crystal, space group, system, theory, remark, result, expt.
ScMnCo2C, P4/mmm, -, HSE12, -, computed band gap 0.00 eV, -
Ca2Ru2O7, Imma, "neutral Ru vacancy (site 1 of 2), 44-atom cell", DFT (r2SCAN), -, mean outward shift of the defect site's first shell of neighbours 0.132 Å; largest shift of a host atom 0.384 Å, -
RhNi4Cu4, I4/mmm, -, r²SCAN+rVV10, -, net magnetic moment 0.33 μB/atom, -
InGa2AlP4, I-4, "In_{Ga} (q = 0) (site 1 of 2), 40-atom cell", r²SCAN+D3(BJ), -, computed widest gap near the Fermi level 1.910 eV; computed gap between filled and empty levels 1.910 eV, -
YMo3WCu3O12, R-3, -, DFT (r2SCAN), -, volume 10.8 Å³/atom, -
stannite Cu2HgGeTe4, I-42m, "(100) surface, 6.1 Å film", DFT (PBEsol), -, electron affinity 4.43 eV, -
Sc3AuO6, P-1, -, MACE-MPA-0 (machine-learned potential), -, bulk modulus 136 GPa, -
Cd5ZnS4Te2, P3m1, "P_{Te} (site 2 of 2), 1 in 8", M05, -, computed gap between filled and empty levels 0.000 eV, -
SrAgCu2Sb2, P-3m1, "In_{Sb}, 1 in 8", PET-OMat-S (machine-learned potential), -, substitution energy 0.38 eV, -
Ta3Re3S11Cl, P1, close pair, r²SCAN+D3(BJ), "doubtful: the average over energy may be far from the value at the Fermi level itself, and can even change the other way", density of states within about 0.4 eV of the Fermi level 0.242 states/eV per atom, -
NbNiB2, Pnma, "(001) surface, 8.1 Å film", r²SCAN+rVV10, -, density of states within about 0.2 eV of the Fermi level 0.569 states/eV per atom, -
CdInPS, R3m, "(11-20) surface, 8.3 Å film", AM05, -, electron affinity 3.89 eV, -
TlAgMnSnBr6, R3, -, DFT (LDA), -, hole mass (harmonic mean over directions) 0.742 m_e; largest spin moment on one atom 4.183 μB; magnetocrystalline anisotropy (positive for an easy axis) -0.014 meV/atom; magnetocrystalline anisotropy per volume (positive for an easy axis) -0.078 MJ/m³; orbital moment of the most magnetic element 0.020 μB, -
V3Ru4Zn, R-3m, -, WC, -, density of states within about 0.2 eV of the Fermi level 0.622 states/eV per atom, -
VSnS4, Imma, "(110) surface, 7.4 Å film", hybrid DFT (HSE06), doubtful, net magnetic moment 0.11 μB/atom, -
Cs2ZnCl2F3, Cmmm, -, DFT (PBEsol), -, formation energy -1.99 eV/atom, -
CsPrCdTe3, Cmcm, -, MACE-MPA-0 (machine-learned potential), -, volume 40.9 Å³/atom, "volume 38.59 Å³/atom (293 K, diffraction)"
SrZn2InGa, I4mm, "(100) surface, 6.6 Å film", HSE12s, doubtful, density of states within about 0.2 eV of the Fermi level 0.395 states/eV per atom, -
LaIrZn, Imma, -, DFT (r2SCAN), -, density of states within about 0.4 eV of the Fermi level 0.623 states/eV per atom, -
In2BiSe4, Imma, -, hybrid DFT (HSE06), -, density of states within about 0.4 eV of the Fermi level 0.228 states/eV per atom, -
Ti7Rh, Immm, "(100) surface, 4.6 Å film", hybrid DFT (HSE06), -, computed band gap 0.00 eV, -
Zr2NbSe6, C2/m, "sheet, 2 layers", BEEF-vdW, -, computed band gap 0.00 eV, -
BaPt2Sb2, C2/m, -, MACE-MPA-0 (machine-learned potential), -, formation energy -0.82 eV/atom, -
SrSnS2, Pmn21, -, DFT (r2SCAN), -, hole mass (harmonic mean over directions) 0.167 m_e, -
BaCaMo2O8, I-4, -, PET-OMAD-S (machine-learned potential), -, shear modulus (Hill average) 28.70 GPa; Young's modulus (Hill average) 75.54 GPa; highest zone-centre vibration of the computed cell 878.0 cm⁻¹; energy of mixing from BaMoO4 and CaMoO4 in the I41/a structure 30.63 meV/atom; Poisson's ratio (Hill average) 0.316; longitudinal speed of sound in a polycrystal 4.761 km/s, -
HfRhCuZn, F-43m, "(110) surface, 10.9 Å film", DFT (r2SCAN), -, density of states within about 0.2 eV of the Fermi level 0.645 states/eV per atom, -
Zr2PtSi2, P4/mbm, "(100) surface, 12.7 Å film", DFT (LDA), -, computed band gap 0.00 eV, -
Ba3IrC3N3, P6_3/m, "(0001) surface, 8.6 Å film", DFT (PBEsol), -, surface energy 0.57 J/m2, -
MgRh2, Fd-3m, -, hybrid DFT (HSE06), -, Poisson's ratio (Hill average) 0.318, -
WSnS2Se2, Cm, -, rVV10, -, density of states within about 0.2 eV of the Fermi level 0.324 states/eV per atom; shear modulus (Hill average) 11.58 GPa; Young's modulus (Hill average) 30.43 GPa; Poisson's ratio (Hill average) 0.314, -
TaRh, Pmma, "(001) surface, 4.8 Å film", DFT (PBEsol), -, density of states within about 0.4 eV of the Fermi level 1.135 states/eV per atom, -
Cs2PuO2Br4, C2/m, -, TASK, -, largest spin moment on one atom 2.772 μB, -